{"formula": "Ba2H2O2ClI", "sg": "No. 156", "case": "S_Cl defect, 1 out of 4", "xc": "r²SCAN", "lattice constant a [Å]": 4.477, "lattice constant c [Å]": 11.18, "mean distance from the doped site to its 13 nearest neighbours [Å]": 3.371, "change in volume per atom [%]": 0.372}
{"formula": "Ga4Zn12SrBa11", "sg": "No. 1", "xc": "r²SCAN", "lattice constant a [Å]": 6.185, "lattice constant b [Å]": 9.531, "lattice constant c [Å]": 15.15}
{"formula": "Ag3Pt2", "sg": "No. 166", "xc": "r²SCAN", "lattice constant a [Å]": 2.803, "lattice constant c [Å]": 35.69, "density [g/cm³]": 14.64, "mean distance to the nearest neighbour [Å]": 2.803, "shortest distance between two atoms [Å]": 2.803}
{"formula": "Rh2YLaGe4", "sg": "No. 12", "case": "Si_Ge defect (site 2 of 3), 1 out of 16", "xc": "r²SCAN", "remark": "doubtful: a label or description may not fit the structure that was computed", "lattice constant a [Å]": 16.66}
{"formula": "Fe3VTa2", "sg": "No. 166", "case": "Mn_V defect, 1 out of 4", "xc": "r²SCAN", "remark": "doubtful", "lattice constant a [Å]": 4.883, "lattice constant c [Å]": 11.95, "mean distance from the doped site to its 6 nearest neighbours [Å]": 2.452, "change in volume per atom [%]": -0.428}
{"formula": "MoTa", "sg": "No. 99", "xc": "r²SCAN", "lattice constant a [Å]": 3.203, "lattice constant c [Å]": 9.759}
{"formula": "Cd3ZnSe2Te2", "sg": "Pmm2", "xc": "HSE", "lattice constant a [Å]": 4.399, "lattice constant b [Å]": 4.424, "lattice constant c [Å]": 12.53}
{"formula": "CdHgZnSe3", "sg": "P3m1", "xc": "r²SCAN", "lattice constant a [Å]": 4.232, "lattice constant c [Å]": 20.91}
{"formula": "Ga3N2P", "sg": "No. 146", "case": "Sn_Ga defect (next to 3 N and 1 P), 1 out of 12", "xc": "r²SCAN", "lattice constant a [Å]": 5.997, "lattice constant c [Å]": 16.79, "mean distance from the doped site to its 4 nearest neighbours [Å]": 2.342, "change in volume per atom [%]": 3.050}
{"formula": "ZrW2O8 (zirconium tungstate)", "sg": "No. 12", "xc": "rev-vdW-DF2", "lattice constant a [Å]": 10.31, "lattice constant b [Å]": 5.950, "lattice constant c [Å]": 5.856, "density [g/cm³]": 5.425, "mean distance to the nearest neighbour [Å]": 1.813, "mean distance from Zr to its 6 nearest neighbours [Å]": 2.084, "measured": "ZrW2O8 (cubic, P213): density 5210 kg/m³"}
{"formula": "GaIn5Se4S2", "sg": "No. 156", "xc": "r2SCAN+D3(BJ)", "lattice constant a [Å]": 3.924, "lattice constant c [Å]": 24.83}
{"formula": "LiO (lithium peroxide)", "sg": "No. 136", "xc": "HSE", "lattice constant a [Å]": 4.774, "lattice constant c [Å]": 3.399}
{"formula": "Ca2LaRuO6", "sg": "R-3", "case": "Re substituting for Ru, 1 in 4", "xc": "r²SCAN", "remark": "doubtful", "lattice constant a [Å]": 5.925, "lattice constant c [Å]": 13.91, "mean distance from the doped site to its 6 nearest neighbours [Å]": 1.941, "change in volume per atom [%]": 0.215}
{"formula": "AlIn4P3As2", "sg": "No. 119", "xc": "HSE", "lattice constant a [Å]": 4.163, "lattice constant c [Å]": 29.52, "density [g/cm³]": 4.734, "mean distance to the nearest neighbour [Å]": 2.531, "mean distance from In to its 4 nearest neighbours [Å]": 2.570}
{"formula": "Al3Fe2Si", "sg": "No. 227", "case": "Co_Si defect, 1 out of 4", "xc": "r²SCAN", "remark": "doubtful", "lattice constant a [Å]": 10.76, "mean distance from the doped site to its 12 nearest neighbours [Å]": 2.538, "change in volume per atom [%]": 2.609}
{"formula": "Zn6SeTe5", "sg": "No. 25", "case": "Li_Zn defect (site 1 of 4), 1 out of 12", "xc": "r²SCAN", "lattice constant a [Å]": 4.242, "lattice constant b [Å]": 12.88, "lattice constant c [Å]": 6.041, "mean distance from the doped site to its 4 nearest neighbours [Å]": 2.644, "change in volume per atom [%]": -0.119}
{"formula": "ordered Zr0.5Ti0.5O2", "sg": "No. 13", "case": "Y_Zr defect, 1 out of 4", "xc": "r²SCAN", "lattice constant a [Å]": 4.933, "lattice constant b [Å]": 5.215, "lattice constant c [Å]": 5.118, "mean distance from the doped site to its 8 nearest neighbours [Å]": 2.334, "change in volume per atom [%]": 2.453}
{"formula": "SnTiS4", "sg": "No. 30", "xc": "r²SCAN", "lattice constant a [Å]": 6.206, "lattice constant b [Å]": 5.602, "lattice constant c [Å]": 7.137}
{"formula": "Fe4LaSr3O12", "sg": "No. 229", "xc": "r²SCAN", "lattice constant a [Å]": 7.684}
{"formula": "hexagonal Pt3U", "xc": "GGA-PBEsol", "lattice constant a [Å]": 5.671, "lattice constant c [Å]": 4.960, "density [g/cm³]": 19.79, "mean distance to the nearest neighbour [Å]": 2.818, "shortest distance between two atoms [Å]": 2.812, "measured": "a = 5.75 Å (Ni3Sn type), density 19.4 g/cm³ (hexagonal, from lattice parameters)"}
{"formula": "Ni3ZrGe2Si2", "sg": "No. 6", "xc": "r²SCAN", "lattice constant a [Å]": 5.058, "lattice constant b [Å]": 3.780, "lattice constant c [Å]": 6.122}
{"formula": "L10 RhV", "xc": "GGA-PBEsol", "lattice constant a [Å]": 2.699, "lattice constant c [Å]": 3.620, "measured": "a = 2.749, c = 3.595 Å (diffraction)"}
{"formula": "Cd4Al6O12S", "sg": "I-43m", "xc": "r²SCAN", "lattice constant a [Å]": 8.842, "measured": "a = 8.82 Å (powder)"}
{"formula": "omega-titanium", "case": "Nb_Ti defect (11-fold site), 1 out of 48", "xc": "r²SCAN", "lattice constant a [Å]": 4.574, "lattice constant c [Å]": 2.821, "mean distance from the doped site to its 11 nearest neighbours [Å]": 2.881, "change in volume per atom [%]": 0.173}
{"formula": "1T-platinum disulfide", "sg": "No. 164", "case": "Fe_Pt defect, 1 out of 9", "xc": "r2SCAN+rVV10", "lattice constant a [Å]": 3.542, "lattice constant c [Å]": 4.961, "mean distance from the doped site to its 6 nearest neighbours [Å]": 2.307, "change in volume per atom [%]": -3.693}
{"formula": "Al2Ag3Sr", "sg": "No. 191", "case": "Pd_Ag defect, 1 out of 18", "xc": "r²SCAN", "lattice constant a [Å]": 5.807, "lattice constant c [Å]": 4.241, "mean distance from the doped site to its 8 nearest neighbours [Å]": 2.733, "change in volume per atom [%]": -0.443}
{"formula": "V2WMoSi8", "sg": "P2/m", "case": "Ti substituting for V (site 2 of 2), 1 in 4", "xc": "r²SCAN", "lattice constant a [Å]": 6.342, "lattice constant b [Å]": 3.178, "lattice constant c [Å]": 8.450, "mean distance from the doped site to its 10 nearest neighbours [Å]": 2.614, "change in volume per atom [%]": 1.288}
{"formula": "HfFeGe", "sg": "P4/nmm", "xc": "r²SCAN", "lattice constant a [Å]": 3.907, "lattice constant c [Å]": 6.155}
{"formula": "Mo3CrC2N2", "sg": "No. 156", "xc": "r²SCAN", "lattice constant a [Å]": 2.833, "lattice constant c [Å]": 11.13}
{"formula": "orthorhombic potassium niobate", "case": "Zr_Nb defect, 1 out of 8", "xc": "r²SCAN", "lattice constant a [Å]": 4.000, "lattice constant b [Å]": 5.730, "lattice constant c [Å]": 5.746, "mean distance from the doped site to its 6 nearest neighbours [Å]": 2.098, "change in volume per atom [%]": 1.196}
{"formula": "rock-salt scandium nitride", "case": "Ge_Sc defect, 1 out of 27", "xc": "r²SCAN", "lattice constant a [Å]": 4.485, "mean distance from the doped site to its 6 nearest neighbours [Å]": 2.153, "change in volume per atom [%]": -0.870}
{"formula": "Nb8Pd", "sg": "Fmmm", "xc": "r²SCAN", "lattice constant a [Å]": 4.624, "lattice constant b [Å]": 9.907, "lattice constant c [Å]": 13.85, "density [g/cm³]": 8.897, "mean distance to the nearest neighbour [Å]": 2.816, "shortest distance between two atoms [Å]": 2.799}